DFT results

formula; symmetry; theory; remark; result; lab value
monoclinic Cr₂Sb₃; C2/m, no. 12; DFT (r2SCAN); -; "Bader volume averaged over Cr sites 13.4 Å³; Bader volume averaged over Sb sites 29.7 Å³"; -
Rb2IrBr2F4; I4/mmm; hybrid DFT (HSE06); -; theoretical band gap 1.9 eV; -
TiFe4P2; P42/mnm; DFT (r2SCAN); -; "EFG Vzz (P) 1.64 ×10²¹ V/m²; ηQ(P) 0.12"; -
cubic Y₄GeP₃; Pm3̄m, no. 221; DFT (r2SCAN); -; density of states at the Fermi energy 0.27 per eV per atom; -
rhombohedral ScZn₂BiO₆; R3, no. 146; DFT (r2SCAN); -; "C11 283 GPa; C12 139 GPa; C13 110 GPa; C33 232 GPa; C44 64.3 GPa; C14 -1.0 GPa"; -
Sr3Ac2UN6; C2/m; DFT (r2SCAN); -; "effective hole mass parallel to b 1.1 m₀; hole eff. mass (8° from a) 1.8 m₀; hole effective mass at 8° from the c* axis 3.4 m₀"; -
tetragonal lanthanum aluminum germanide (LaAlGe); I4₁md, no. 109; DFT (r2SCAN); metallic, and in good metals electrons carry most of the heat; "ratio of bulk modulus to shear modulus 1.42; P-wave velocity VP 5.12 km s⁻¹; shear sound velocity 3.08 km s⁻¹; average sound velocity 3.41 km s⁻¹; ΘD 354 K; minimum lattice thermal conductivity κ_min 0.76 W m⁻¹ K⁻¹"; Debye temperature = 436 K (LaPtSi-type tetragonal, calorimetric, heat capacity)
orthorhombic PtLa₄N₂; Cmcm, no. 63; DFT (r2SCAN); -; "N 2p PDOS per atom integrated over occupied states 3.9; EF-referenced center of mass of the occupied N 2p partial DOS -2.82 eV"; -
CaPdPt; Imma; DFT (r2SCAN); -; "nearest-neighbour Pt–Pt distance 2.70 Å; nearest-neighbour Pd–Pd distance 2.71 Å; shortest Ca–Pt bond length 3.17 Å"; -
monoclinic CuCeSe₂; P2₁/c, no. 14; DFT (r2SCAN); -; barycentre of the filled part of the Se 4p band referenced to the valence band edge Ev -3.43 eV; -
LaHfB4; P6/mmm; DFT (r2SCAN); -; "average Bader charge of La 1.10 e; average Bader charge of Hf 1.83 e; average Bader charge of B -0.73 e"; -
tetragonal TiDyGe; P4/nmm, no. 129; DFT (r2SCAN); -; "total magnetic moment without the 4f contribution 0.48 μB per formula unit; non-4f contribution to the magnetisation 0.090 T; Fermi-level spin polarization in percent (4f moments excluded) -31"; -
tetragonal GaNi₄La₂Ge₃; P4̄m2, no. 115; DFT (r2SCAN); -; "magnitude of e²qQ/h at the Ga site 22.9 MHz; frequency of the uppermost Ga NQR line 11.5 MHz"; -
triclinic RuRbH₂Cl₈; P1̄, no. 2; r2SCAN+rVV10; -; energy separation to the next valence band of the same spin 0.00 eV; -
tetragonal InNi₉Ti₂; P4/mmm, no. 123; DFT (r2SCAN); -; "bare intraband plasma frequency ħω_p 2.42 eV; lowest principal unscreened plasma frequency 2.23 eV; lowest-energy plasmon 12.98 eV; plasmonic FOM (−Re ε/Im ε) at 633 nm 0.30; total solar absorptance of an opaque surface 35 %; visible transmittance T_vis at a film thickness of 10 nm 14 %"; -
tetragonal Ir₂HfScCa; I4̄m2, no. 119; DFT (r2SCAN); -; "EFG Vzz (Ca) 1.10 ×10²¹ V/m²; ηQ(Ca) 0.00; magnitude of e²qQ/h at the Ca site 1.08 MHz; frequency of the uppermost Ca NQR line 0.232 MHz; EFG Vzz (Sc) 2.41 ×10²¹ V/m²; ηQ(Sc) 0.00"; -
monoclinic NiLi₄GeO₆; C2, no. 5; r2SCAN+U shifted to the HSE06 gap; -; "long-wavelength limit of the optical refractive index n∞ 2.20; ε_inf 4.85; 589 nm refractive index 2.35; birefringence Δn at long wavelengths 0.170; birefringence at 589 nm 0.218; Vd 9.9"; -
Mg4Au2Ga; R-3m; DFT (r2SCAN); -; volume 19 A^3/atom; -
tetragonal Ir₃MoHf₄; I4/mmm, no. 139; DFT (r2SCAN); -; "bare intraband plasma frequency ħω_p 4.48 eV; lowest principal unscreened plasma frequency 3.26 eV; lowest-energy plasmon 15.81 eV; total solar absorptance of an opaque surface 44 %; visible transmittance T_vis at a film thickness of 10 nm 19 %; hyperbolic spectral bandwidth Δ(ħω) 0.00 eV"; -
monoclinic K₂Co(HPO₃)₂·2H₂O; C2/m, no. 12; r2SCAN+U; -; "magnitude of e²qQ/h at the Co site 92.1 MHz; frequency of the uppermost Co NQR line 18.2 MHz; EFG Vzz (P) 0.68 ×10²¹ V/m²; ηQ(P) 0.87"; -
CsRbCl6; P2/m; r2SCAN+rVV10; -; "Cs 5p PDOS per atom integrated over occupied states 6.0; barycentre of the filled part of the Cs 5p band referenced to the valence band edge Ev -6.04 eV; Rb 4p PDOS per atom integrated over occupied states 6.0; barycentre of the filled part of the Rb 4p band referenced to the valence band edge Ev -8.78 eV; Cl 3p PDOS per atom integrated over occupied states 5.3; barycentre of the filled part of the Cl 3p band referenced to the valence band edge Ev -1.59 eV"; -
orthorhombic YbB₄O₇; Pmn2₁, no. 31; r2SCAN shifted to the HSE06 gap + spin-orbit coupling; -; "photon energy at which the direct absorption coefficient reaches 1 μm⁻¹ 4.76 eV; theoretical blueshift of the absorption onset from the bandgap 0.42 eV; photon energy at which the direct absorption coefficient reaches 10 μm⁻¹ 5.85 eV; α at 589 nm (direct transitions only) 0.00 per μm; limiting efficiency of a 0.5-micrometre-thick solar cell based on the direct absorption spectrum 0.0 %"; -
tetragonal TbNaF₄; I4₁/amd, no. 141; DFT (r2SCAN); -; "m* of holes parallel to the (001) plane 4.5 m₀; hole effective mass along the c axis 1.9 m₀"; -
rhombohedral MgAg₂Cs₂Br₆; R3̄m, no. 166; r2SCAN + spin-orbit coupling; -; "spin-orbit-induced spin splitting in the valence band 0.00 meV; valence-band spin-splitting constant 0.00 eV Å; spin-orbit-induced spin splitting in the conduction band 0.00 meV; k-linear conduction-band spin-splitting coefficient 0.00 eV Å"; -